DFT results

r2SCAN predicts that the (0 0 1) face of zirconium(IV) oxide (ZrO$_2$) (Pnma, No. 62) (9.7 Å film) has an ionization energy of 6.39 eV.

HSE06+D3(BJ)-ATM gives a neutral Al interstitial in wurtzite AlN (P63mc) (under +1% of biaxial strain in the (0001) plane, 36-atom cell) a calculated widest gap near the Fermi level of 2.180 eV, a calculated gap between filled and empty levels of 0.476 eV and a largest spin moment on one atom of 0.040 μB. When undoped AlN (P63mc) is measured, the band gap is 5.9 eV.

r2SCAN gives the (1 0 0) face of hafnium(IV) silicate (HfSiO$_4$) (Pmn2$_1$, No. 31) (4.5 Å film) an ionization energy of 6.72 eV.

PET-OMat-S (machine-learned potential) gives the (1 0 0) face of CoNiAl$_2$ (Pmma, No. 51) (8.1 Å film) a surface energy of 1.71 J/m².

PBEsol predicts that BaAlBO$_3$F$_2$ (P-62c, No. 190) has a lattice constant a of 4.878 Å and a lattice constant c of 9.335 Å. Measurements on it find a = 4.888, c = 9.403 Å (single crystal, 296 K, single-crystal X-ray diffraction).

PBEsol gives the (0 1 0) face of Y$_2$Sc$_3$N$_5$ (Immm, No. 71) (7.0 Å film) a mean distance to the nearest neighbour of 2.236 Å, a distance between the film's outermost nuclei of 4.729 Å and a shortest distance between two atoms of 2.129 Å.

PET-OMat-S (machine-learned potential) predicts that WGeSi (Cmcm, No. 63) has a shear modulus (Hill average) of 137.0 GPa, a Young's modulus (Hill average) of 330.8 GPa, a Poisson's ratio (Hill average) of 0.207, a longitudinal speed of sound in a polycrystal of 5.849 km/s, a transverse speed of sound in a polycrystal of 3.554 km/s and an elastic Debye temperature of 479.2 K.

PBEsol predicts that HfZr$_4$N$_5$ (C2/m, No. 12) has a lattice constant a of 5.555 Å, a lattice constant b of 16.07 Å and a lattice constant c of 3.210 Å.

EAM (force field) predicts that Ag$_3$Pd (Pm-3m, No. 221) has a transverse speed of sound in a polycrystal of 1.833 km/s and an elastic Debye temperature of 241.8 K.

PET-MAD-S 1.6 (machine-learned potential) gives the (0001) face of CaMg$_2$Sb$_2$ (P-3m1, No. 164) (22.4 Å film) a surface energy of 0.59 J/m².

PBE gives the (010) surface of In3GaSb4 (Cm) (6.9 Å film) an ionization energy of 4.61 eV.

PBE0@PBE gives the (10-10) face of PbCdS$_2$ (R-3m, No. 166) (3.5 Å film) an electron affinity of 3.13 eV.

PBEsol gives A15 Mo$_3$Pt (Pm-3n, No. 223) a density of states within about 0.4 eV of the Fermi level of 0.926 states/eV per atom, a shear modulus (Hill average) of 96.11 GPa, a Young's modulus (Hill average) of 259.8 GPa, an elastic constant C11 of 533.7 GPa, an elastic constant C12 of 171.4 GPa and an elastic constant C44 of 61.08 GPa.

PBEsol gives the (110) surface of B2 LuAu (Pm-3m) (14.8 Å film) (remark: doubtful) a density of states within about 0.2 eV of the Fermi level of 0.666 states/eV per atom.

LDA gives a sheet of Hf2ZrTiS8 (P2/m) (3 layers) a calculated band gap of 0.53 eV.

PBE+D3(BJ) gives a neutral tin antisite on the tellurium site (next to 3 Sn) in ZrSnS$_2$Te$_2$ (P3m1, No. 156) (24-atom cell, from the pure elements) a formation energy of 0.03 eV.

PBE predicts that the (0 0 1) face of SnGeO$_4$ (P-42$_1$m, No. 113) (12.2 Å film) (remark: doubtful: it includes the strain energy of another functional's geometry) has a surface energy of 2.07 J/m².

LDA gives the (11-20) surface of GaAlSb2 (R3m) (4.3 Å film) an electron affinity of 3.80 eV.

HSE06@PBE predicts that the (1 0 0) face of hafnium germanate (HfGeO$_4$) (I-4m2, No. 119) (3.8 Å film) has a calculated smallest direct gap of 5.107 eV.

SevenNet-l3i5 (machine-learned potential) gives the (110) surface of GdS (Fm-3m) (9.8 Å film) (remark: not the ground state) a surface energy of 0.99 J/m².

LDA predicts that Hf$_2$TeSO$_{10}$ (Pmc2$_1$, No. 26) (remark: doubtful) has an electron effective mass of 1.03 electron masses.

RPBE+D3 gives the (0001) face of hexagonal lanthanum sesquioxide (18.6 Å film) (remark: doubtful: it includes the strain energy of another functional's geometry) a surface energy of 0.80 J/m².

PET-OMat-S (machine-learned potential) gives Li$_3$Ga$_2$ (R-3m, No. 166) a formation energy of -0.33 eV per atom.

PET-OMAD-S (machine-learned potential) predicts that B3 silver monochloride has a highest zone-centre vibration of the computed cell of 213.5 cm⁻¹.

PBE gives the (0 1 0) face of Mg$_3$ZnIn$_2$ (P-62m, No. 189) (9.9 Å film) a surface energy of 0.54 J/m².

PBEsol gives Sb substituting for Te (site 2 of 2) in Cd4SSeTe2 (R3m) (1 in 8) (remark: doubtful: the moment doesn't fit the electron count, so bands are partly filled on this k-mesh) a net spin moment of the cell of 0.630 μB and a largest spin moment on one atom of 0.121 μB.

PBE predicts that a neutral missing scandium atom in ScGaO$_3$ (R3c, No. 161) (40-atom cell) has a net spin moment of the cell of 3 μB and a largest spin moment on one atom of 0.515 μB.

revPBE predicts that pyrite-type nickel disulphide has a calculated band gap of 0.00 eV. Measurements on it find a band gap of 0.27 eV (vaesite, 300 K, approximate value).

PET-OMAD-S (machine-learned potential) gives caesium silver bismuth iodide double perovskite a formation energy of -1.00 eV per atom.

PBEsol gives Cs$_2$AgInBrCl$_5$ (I4mm, No. 107) a bulk modulus of 31 GPa.

PBE gives a neutral missing sulfur atom (next to 2 Nb and 1 Sn) in NbSnS$_4$ (P2/m, No. 10) (24-atom cell) a density of states within about 0.4 eV of the Fermi level of 0.338 states/eV per atom.

HSE06@PBE predicts that the (11-20) surface of CuPt-ordered InGaP2 (R3m) (4.0 Å film) has an ionization energy of 5.93 eV.